MgHg$_2$S$_2$Se (11$\bar{2}$0) (P3m1), 8.4 Å film by r2SCAN+D4 → theoretical band gap E$_g$ 1.6 eV
NiSe$_2$ (Pa$\bar{3}$), B at the Se position, 1 in 16 by PBEsol → a 5.777 Å, mean dopant-site bond length (CN = 4) 2.167 Å, relative change in volume per atom -2.785 %
B27 TiSi by PBE → volume per atom 15 Å³ per atom
CdAl$_4$ (10$\bar{1}$1) (R$\bar{3}$m), 7.5 Å film by PBEsol → work function 4.2 eV
tetragonal SiS$_2$ (I$\bar{4}$2d), neutral Si self-interstitial, 30-atom cell by PBE → maximum atomic displacement in the host lattice 1.007 Å
Ga3Al2Sb5 (R3m) by PBEsol → E$_f$ -0.1 eV/atom
ordered InSe$_{0.5}$S$_{0.5}$, 2D sheet by PBE0@PBE (remark: doubtful) → ionization energy 7.2 eV
zinc-blende MgSe (F-43m), (110) surface, 16.8 Å film by r2SCAN → conduction band minimum below the vacuum level 3.1 eV
W2MoN3 (Cm), (010) surface, 4.3 Å film by r2SCAN+D3(BJ)-ATM → mean density of states in a window of roughly ±0.2 eV centred on E$_F$ 0.628 states/eV per atom
GaSe (11$\bar{2}$0) (P6$_3$/mmc), 5.8 Å film by PBE → E$_{surf}$ 0.3 J/m2
InGa$_5$P$_3$As$_3$ (P31m) by r2SCAN → m$_e$* 0.13 m_0
ZrTa$_2$C$_3$ (10$\bar{1}$0) (P$\bar{3}$m1), 5.6 Å film by PET-MAD-S 1.6 (machine-learned potential) → E$_{surf}$ 3.8 J/m2
ordered In$_{0.8}$Al$_{0.2}$Sb (010) (Cm), 6.9 Å film by PBEsol → ionization energy 4.7 eV
HfVSe$_4$ (P2/m), 2D sheet, 1 layer by LDA → magnetization M 0.2 μB per atom
ordered Sn$_{0.5}$Ge$_{0.5}$ (R$\bar{3}$m) by MACE-MPA-0 (machine-learned potential) → volume per atom 29 Å³ per atom
NiAgAl$_2$ (11$\bar{2}$0) (R3m), 4.3 Å film by r2SCAN (remark: doubtful) → mean density of states in a window of roughly ±0.2 eV centred on E$_F$ 0.650 states/eV per atom
diamond cubic Si (111) (Fd$\bar{3}$m), 6.3 Å film, hydrogen-capped by PBEsol → ionization energy 4.9 eV
Pd (Fm$\bar{3}$m) by PBEsol → mean density of states in a window of roughly ±0.2 eV centred on E$_F$ 2.127 states/eV per atom, Fermi velocity averaged over the Fermi surface 2.997 10⁵ m/s
HfRu$_2$IrO$_8$ (P2/m) by PBE → E$_f$ -1.5 eV/atom
ordered Mg$_{0.5}$Zn$_{0.5}$O, (110) surface slab, about 8 Å thick ({100} on the underlying cubic axes), with Ge for the outermost Zn by PBEsol → ionization energy 4.4 eV
LaPd$_2$Pt$_3$ (Cmmm) by PBEsol → volume per atom 18 Å³ per atom
AuCu3-type ScIn$_3$ by LDA+SOC (remark: doubtful) → mean density of states in a window of roughly ±0.2 eV centred on E$_F$ 0.516 states/eV per atom, Fermi velocity averaged over the Fermi surface 5.604 10⁵ m/s
Zr$_5$C$_2$N$_3$ (R$\bar{3}$m), neutral antisite C on the N sublattice (site 2 of 2), 40-atom cell by PBE → average outward breathing displacement of the defect's nearest neighbours -0.009 Å, maximum atomic displacement in the host lattice 0.025 Å
SrPd2Ge2 (I4/mmm) by r2SCAN → a 4.402 Å, unit cell dimension c 10.28 Å, calculated density 7.432 g/cm^3, average nearest-neighbor distance ⟨d$_{NN}$⟩ 2.697 Å, minimum distance between any two atoms 2.525 Å; vs expt.: a = 4.42, c = 10.104 Å (powder XRD)